Simulation summary

crystal; space group; case; method; result; measured
Na2S2O7; C2; -; r2SCAN; enthalpy of formation -1.7 eV/atom; Na2S2O7 (P-1): formation enthalpy -1925.1 kJ/mol (298 K)
NbO2F; P3121; -; DD-r2SCANH with spin-orbit coupling; excess of the smallest direct bandgap over the fundamental bandgap at the DD-r2SCANH level 0.18 eV; -
intermetallic Li2Mg8Sn5; Imm2; -; PBE; magnetization M 0.0 μ_B/atom; -
La3SbO3; C2/m; -; r2SCAN+rVV10; "modulus of elasticity in shear 36 GPa; E-modulus 95 GPa"; -
FeAu(CN)2; R3m; -; r2SCAN; "maximum local magnetic moment 2.85 μ_B; saturation magnetisation μ_0M_s 0.42 T; spin polarization ratio at the Fermi energy (absolute value) 98 %; energy by which FM order is favored over the best competing order 19 meV per magnetic atom"; -
half-Heusler ScNiBi; F-43m; -; r2SCAN+rVV10; compression modulus 103 GPa; -
Ti5Si2C3; R-3m; -; r2SCAN; compression modulus 185 GPa; -
sodium uranium phosphide (Na15U2P3); P-3m1; -; r2SCAN; "density 2.13 g cm⁻³; ΔE vs. competing phases 61 meV/atom; cohesive energy Ec 2.16 eV/atom; density of states at the Fermi level 0.54 per eV per atom"; -
intermetallic Lu2TlPb2; I4/mmm; -; r2SCAN; V/N 28 Å^3/atom; -
intermetallic FeCo5Pt2; P4/mmm; -; r2SCAN; "maximum local magnetic moment 3.19 μ_B; spin polarization ratio at the Fermi energy (absolute value) 66 %; energy by which FM order is favored over the best competing order 86 meV per magnetic atom"; -
intermetallic Na2ScAgBi2; P-4m2; -; r2SCAN+rVV10; "density 5.93 g cm⁻³; ΔE vs. competing phases 75 meV/atom; cohesive energy Ec 2.89 eV/atom"; -
Rb2MnCl5; P4/mmm; -; r2SCAN linear response, Monte Carlo; AFM transition temperature T_N from linear-response Jij 67 K; -
Rb2CuAuSe2; P2/m; -; r2SCAN; ΔE vs. competing phases 0 meV/atom; -
intermetallic URuGa; P-62m; spin-unpolarized; r2SCAN; V/N 18 Å^3/atom; -
rock-salt MnO; Fm-3m; -; HSE06; computed E_gap 2.9 eV; band gap 3.6 eV
rubidium scandium titanium oxide (RbScTiO4); P-1; -; r2SCAN+rVV10; enthalpy of formation -3.3 eV/atom; -